Simulation summary

| Formula | Symmetry | Case | Functional | Remark | Result | experimental value |
|---|---|---|---|---|---|---|
| lithium platinate | C2/m | under an applied pressure of 5 GPa | HSE | - | theoretical band gap 3.9 eV | Li2PtO3 (C2/m) at ambient pressure: band gap = 2.3 eV (UV-visible reflectance) |
| GaZnZr<sub>2</sub>Sc<sub>4</sub>C<sub>2</sub> | I4/mmm | - | r²SCAN | - | density of states within about 0.4 eV of the Fermi level 0.344 states/eV per atom; highest zone-centre vibration of the computed cell 575.4 cm⁻¹ | - |
| ZnPt<sub>2</sub>Y<sub>3</sub> | P4/mmm | - | r²SCAN-L | - | density of states within about 0.2 eV of the Fermi level 0.591 states/eV per atom | - |
| YAgS2 | P-421m | - | GGA-PBEsol | - | bulk modulus 71 GPa | - |
| In<sub>2</sub>CoSc<sub>3</sub> | P4/mmm | (110) plane strained biaxially by -1.2% | r²SCAN | - | spin polarisation near the Fermi level 6.18 %; largest spin moment on one atom 1.556 μB; energy relative to the unstrained cell 3.161 meV/atom; mean in-plane stress, positive in tension -2.151 GPa | - |
| NbMo | Pm-3m | - | r²SCAN | - | density of states within about 0.2 eV of the Fermi level 0.566 states/eV per atom; mean Fermi velocity 8.570 10⁵ m/s | - |
| Sc3Pd2Cu | P4/mmm | - | GGA-PBEsol | - | resistivity from phonons at 300 K (in the basal plane) 14.42 μΩ cm; resistivity from phonons at 300 K (along c) 23.46 μΩ cm; electron-phonon coupling constant λ 0.388; electrons' mean free path at 300 K 6.193 nm | - |
| rutile WO2 | P42/mnm | - | HISS | - | volume 11 Å³/atom | WO2 (P21/c): volume = 11.09 Å³/atom (diffraction) |
| Co<sub>3</sub>Fe<sub>2</sub>Mn | P4/mmm | (110) plane strained biaxially by -2.4% | LDA | - | density of states within about 0.2 eV of the Fermi level 0.383 states/eV per atom; spin polarisation near the Fermi level 16.95 %; largest spin moment on one atom 3.242 μB | - |
| ScGd<sub>3</sub>O | Pm-3m | - | LDA+U | not the ground state | volume 22 Å³/atom | - |
| ordered Cs<sub>0.5</sub>Rb<sub>0.5</sub>AuO<sub>2</sub> | Amm2 | - | GGA-PBEsol | - | bulk modulus 30 GPa | - |
| ScSb3SeTe5 | Pm | - | B1WC | - | theoretical band gap 1.0 eV | - |